Calculated properties

According to CHGNet 0.3.0 (machine-learned potential), Al2ScLaO6 (space group P4/mmm, No. 123) (at 9 GPa) has a volume per atom of 9.9 Å³ per atom.

At the EAM (force field) level, CoNiCuAl2 (space group P3m1) (at 12 GPa) shows a volume per atom of 13.4 Å³ per atom.

At the r2SCAN+SOC level, Ta4Sb2AsP (space group P-3m1, No. 164) shows a volume per atom of 19.4 Å³ per atom.

At the GGA-PBEsol level, Ti2Ni3Rh3 (space group R-3m) shows a volume per atom of 12.6 Å³ per atom.

At the HSE06+D3 level, C10H4Cl2N4S4 (space group P21/c, No. 14) shows a volume per atom of 14.7 Å³ per atom. Experiment gives C10H4Cl2N4S4 (P21/c) a volume of 14.43 Å³/atom (293 K, diffraction).

According to GGA-PBEsol, Fe5Ge2 (space group Ibam, No. 72) has a volume per atom of 11.9 Å³ per atom.

According to r2SCAN+D3(BJ), C4H8N2S2 (space group C2/c, No. 15) (at 4 GPa) has a volume per atom of 7.9 Å³ per atom. Experiment gives C4H8N2S2 (C2/c) at ambient pressure a volume of 9.57 Å³/atom (273 K, diffraction).

At the r2SCAN meta-GGA level, VNbSi3C5 (space group P3m1, No. 156) shows a volume per atom of 11.3 Å³ per atom.